compound  symmetry  system  theory  remark  result  measured
GaHBr  Immm, No. 71  -  GAM  -  direction-averaged optical dielectric constant 3.852; isotropically averaged refractive index n(λ → ∞) 1.963  -
CaYPd4Zn2  P-6m2  -  r2SCAN  -  electronic density of states near the Fermi level (within about 0.2 eV) 0.380 states/eV per atom  -
Al4Ga2P3As3  P-4m2, No. 115  -  PET-MAD-S 1.6+D3(BJ) (machine-learned potential)  -  lowest zone-centre optic mode frequency (negative when imaginary) 65.88 1/cm; isotropic average of the lattice thermal conductivity tensor at 300 K 37.13 W/m·K; κL perpendicular to c at 300 K 43.42 W/m·K; κL along the c axis at 300 K 24.57 W/m·K; average lattice thermal conductivity of the isotopically pure crystal at 300 K 37.70 W/m·K  -
Al2Ga2N3As  Cmm2, No. 35  -  r2SCAN  without LO-TO splitting  highest-frequency Γ mode without LO–TO splitting 587 1/cm  -
MgBaO2  P4/nmm, No. 129  -  LDA  -  enthalpy of formation -3.05 eV per atom  -
GaInAuTi  Pmmm, No. 47  -  HISS  -  calculated E_gap 0.00 eV  -
Heusler InAu2Ce  -  -  HSE06  -  calculated E_gap 0.00 eV  -
Ga2SSe2  Cm  -  SevenNet-0 (machine-learned potential)  -  bulk modulus K 24 GPa  -
RbVCl6  R-3  -  PBEsol  -  lowest zone-centre optic mode frequency (negative when imaginary) 43.91 1/cm  -
NbGaCa2O6  I4/m, No. 87  -  PBEsol  -  calculated minimum direct energy gap 3.794 eV  -
ordered Cs1.5Rb0.5Te  P-4m2, No. 115  -  vdW-DF3-opt1  -  elastic constant C13 9.37 GPa; elastic constant C33 18.68 GPa; elastic constant C44 3.63 GPa; Poisson's ratio νH in the Hill approximation 0.354; longitudinal acoustic velocity (polycrystalline average) 2.183 km/s; transverse wave speed cT in a polycrystalline solid 1.037 km/s  -
ordered Sn0.1Ge0.3Si0.6  I-4m2, No. 119  -  PET-MAD-S 1.6 (machine-learned potential)  -  enthalpy of formation 0.06 eV per atom  -
HfNbO4  I-4m2  -  WC  -  electronic density of states near the Fermi level (within about 0.2 eV) 0.842 states/eV per atom  -
AgZr4Mg  P4/mmm, No. 123  at the lattice parameters of MgZr4Cu  BEEF-vdW  -  electronic density of states near the Fermi level (within about 0.2 eV) 1.015 states/eV per atom  -
ZrHf2GeO8  C222, No. 21  -  PBEsol  -  enthalpy of formation -3.01 eV per atom  -
cobalt digermanide  Cmce, No. 64  -0.75% isotropic strain within the (001) plane  r2SCAN  -  a-axis lattice constant 10.71 Å; lattice parameter b 5.561 Å; c lattice constant 5.633 Å; density ρ 8.085 g/cc; mean nearest-neighbor separation 2.437 Å; smallest first-neighbour distance of germanium 2.432 Å  unstrained CoGe2 (face-centered orthorhombic): density 7.5 g/cm³
ordered HgS0.25Se0.5Te0.25  P-4m2, No. 115  at the lattice parameters of Cd4SSe2Te  r2SCAN  -  calculated E_gap 0.00 eV  -
Pd5Co  P-62m, No. 189  +2.25% isotropic strain within the (10-10) plane  HSE06  doubtful: the cells may be in different spin or electronic states, so their differences needn't come from the stated change  total magnetic moment per atom 0.66 Bohr magnetons per atom  -
ZrTiV2N2  Pm  -  WC  -  electronic density of states near the Fermi level (within about 0.2 eV) 0.557 states/eV per atom  -
B2 rhodium aluminide  Pm-3m, No. 221  (111) plane strained biaxially by +2%, remaining dimensions unchanged  HSE06  -  electronic density of states near the Fermi level (within about 0.2 eV) 0.185 states/eV per atom; mean Fermi velocity ⟨vF⟩ 7.610 10⁵ m/s; elastic strain energy 15.84 meV atom⁻¹; avg. in-plane stress (+ = tension) 9.254 GPa  -
InPt3  R-3m, No. 166  -  PET-OMAD-S (machine-learned potential)  -  mean atomic volume 15.9 Å3/atom  InPt3 (Pm-3m): volume 15.86 Å³/atom (diffraction)
CuCNS  P63mc, No. 186  (10-10) plane strained biaxially by +1%, remaining dimensions unchanged  LDA  -  calculated minimum direct energy gap 2.110 eV  CuCNS (rhombohedral beta-CuCNS, R3m): smallest direct gap 3.84 eV (film, UV-vis absorption)
TiHf2SiC4  P3m1, No. 156  -  PBEsol  -  enthalpy of formation -0.12 eV per atom  -
Mg4Se3O  P-43m  -  PBEsol  without LO-TO splitting  highest-frequency Γ mode without LO–TO splitting 410 1/cm  -
cubic perovskite BZO  -  applied [110]–[001] shear of +4.5%  r2SCAN  -  mean nearest-neighbor separation 2.268 Å; smallest first-neighbour distance of zirconium 2.103 Å; d_max from Zr to its first coordination shell 2.103 Å  -
In4PAs2Sb  P-4m2  -  LDA  without LO-TO splitting  highest-frequency Γ mode without LO–TO splitting 298 1/cm  -
Ag5Ti  P4/mmm, No. 123  -  r2SCAN+rVV10  doubtful: it includes the strain energy of another functional's geometry  enthalpy of formation 0.04 eV per atom  -
ordered KSn0.5Ge0.5Br3  R3, No. 146  -  HSE06  -  calculated minimum direct energy gap 1.555 eV  -
Pb2Ge3  R3m, No. 160  -  PBEsol  -  mean atomic volume 29.8 Å3/atom  -
ordered Sn0.1Si0.3Ge0.6  Cm, No. 8  -  SevenNet-0 (machine-learned potential)  -  lowest zone-centre optic mode frequency (negative when imaginary) 59.23 1/cm  -
Al3AsSb2  Imm2, No. 44  -  mBJ  -  orientationally averaged effective hole mass (harmonic average) 0.261 m_e  -
MgNb2Ir3  P4/mmm  -  BEEF-vdW  -  electronic density of states near the Fermi level (within about 0.2 eV) 0.844 states/eV per atom  -